Simulation summary

With r²SCAN, we obtain for PbZrO3 (R3c) a median optical transition energy of 6.819 eV.

Calculations on FeNi2Ta (P4/mmm) with r²SCAN+rVV10 yield a net magnetization of 0.23 μB/atom.

With PET-OMAD-S (machine-learned potential), we obtain for A15 V3Ge (Pm-3n) (+1% uniaxial strain along [110]) a V/N of 13.0 Å³/atom. As measured, unstrained V3Ge (Pm-3n) has a volume of 13.69 Å³/atom (diffraction).

Calculations on rosiaite-type lead metaantimonate (external pressure of 2.5 GPa) with r²SCAN yield a unit-cell parameter a of 5.300 Å, a unit-cell parameter c of 5.307 Å, a D_calc of 7.030 g/cm3, a mean distance to the closest neighbouring atom of 2.053 Å, a shortest Pb–neighbor distance in the first coordination shell of 2.539 Å and a longest Pb bond length in the first coordination shell of 2.539 Å. Experiment gives PbSb2O6 (hexagonal, P-31m) at ambient pressure a = 5.298, c = 5.375 Å (X-ray diffraction).

With GGA-PBEsol, we obtain for Mo3Nb2Ti (Cmmm) ((010)-plane biaxial strain: +1.5%) a density of states within about 0.2 eV of the Fermi energy of 0.993 states/eV per atom, an energy relative to the unstrained structure of 4.277 meV per atom and a mean biaxial stress (tension positive) of 3.268 GPa.

Calculations on Hf2MoN6Nb3 (Amm2) with HSE yield a V/N of 10.7 Å³/atom.

With GGA-PBEsol, we obtain for MgMnCu4Zn2 (P4/mmm) (-3% biaxial strain in the (100) plane) a net magnetization of 0.00 μB/atom.

With r²SCAN, we obtain for AsK3P2 (C2/c) (uniaxially strained by -0.8% along [100]) an electron effective mass m* of 1.48 m0.

With GGA-PBEsol, we obtain for Hg3ZnS2Te2 (P3m1) (-2.4% biaxial strain in the (0001) plane) an energy relative to the unstrained structure of 9.205 meV per atom and a mean biaxial stress (tension positive) of -2.147 GPa.

Calculations on ordered GaSe0.5S0.5 (R3m) with PET-OMat-S+D3(BJ) (machine-learned potential) yield an enthalpy of formation of -0.63 eV atom⁻¹.

With HSE, we obtain for SeTe2Zn3 (C222) ((001)-plane biaxial strain: +0.75%) a V/N of 24.5 Å³/atom.

Calculations on InMnVF6 (P312) (-2.4% uniaxial strain along [11-20]) with rMS-RPBEl yield a net magnetization of 0.78 μB/atom.

With PBEsol+SOC, we obtain for GeMn3Ta2 (R-3m) (ferromagnetic alignment) a density of states within about 0.2 eV of the Fermi energy of 0.933 states/eV per atom, a highest spin magnetic moment among all atomic sites of 1.093 Bohr magnetons and a largest magnitude of the atomic orbital moment μL of 0.003 Bohr magnetons.

Calculations on Hg5Pb3S8 (P3m1) with GGA-PBEsol yield a V/N of 28.4 Å³/atom.

With PBEsol+DMFT, we obtain for HfZr3Mo2Si4 (Amm2) (+1% biaxial strain in the (001) plane) a calculated energy gap of 0.00 eV.

Calculations on luzonite AsCu3S4 (external pressure of 6 GPa) with GGA-PBEsol yield a V/N of 16.8 Å³/atom. Experimentally, AsCu3S4 (Pmn21) at ambient pressure has a volume of 18.37 Å³/atom (diffraction).